First-principles data

formula & space group & case & method & calculated E_g [eV] & expt. \\
\hline
GaSe & P63/mmc & started as NiAs type & LDA & 0.00 & GaSe (layered): band gap 2.05 eV (300 K, direct) \\
Ba₂ScTaO₆ & Pmm2, No. 25 & +3% uniaxial strain along [100], other dimensions held & B3LYP & 2.99 & unstrained Ba2ScTaO6 (Fm-3m): band gap 4.66 eV (powder, diffuse reflectance) \\
In₅AlN₆ & P3m1, No. 156 & - & HSE06+D3(BJ) & 0.77 & - \\
ZrMoS5 & Pm & at 6 GPa & PBE & 0.00 & - \\
GeScSbTe4 & I-4m2 & - & PBE & 0.00 & - \\
Hg₂PBr & R3m, No. 160 & - & RPBE & 0.00 & - \\
Ba₂TiSnO₆ & P4/mmm, No. 123 & +1.2% uniaxial strain along [001] & HSEsol & 3.07 & - \\
Pd₃Mg & I4/mmm, No. 139 & on the lattice of Pd3Tl & PBEsol & 0.00 & - \\
BiSbO₄ & Cmmm, No. 65 & +1.6% uniaxial strain along [001] & HSE06@PBE & 1.72 & - \\
ZnO & P42/mnm & - & HSE06@PBE & 2.58 & ZnO (phase not stated): band gap 3.37 eV (bulk literature value) \\
Ag₂KInF₆ & Fm3̄m, No. 225 & - & PBE0@PBE & 5.27 & - \\
AgCuAl₄ & Cmmm, No. 65 & - & revPBE & 0.00 & - \\